cubic perovskite PbSnO3 (#221), ε_[001] = -2%, uniaxial by DFT-PBEsol → elastic strain energy 4.620 meV atom⁻¹, uniaxial tensile stress (negative in compression) -5.369 GPa
cubic Cs2AgBiBr6, ε_[111] = -1.5%, uniaxial by HSE06@PBE → theoretical Eg 2.02 eV [expt.: Cs2AgBiBr6 (double perovskite, Fm-3m): band gap = 2.19 eV (earlier high-pressure experiment)]